Computed values

Formula, Space group, System, lab value, Theory, Result
ordered Mg0.5Zn0.5Se, "Pmma, #51", -, -, HSE06, "computed direct gap Eg,dir 2.589 eV"
Ag2CdGeS4, I-4, +2.25% biaxial strain in the (001) plane, unstrained Ag2CdGeS4 (Pna21): band gap = 2.32 eV (UV/vis/NIR diffuse reflectance), HSE06, "computed direct gap Eg,dir 1.952 eV; E(ε) − E(0) 3.516 meV per atom; average in-plane stress (tensile positive) 1.055 GPa"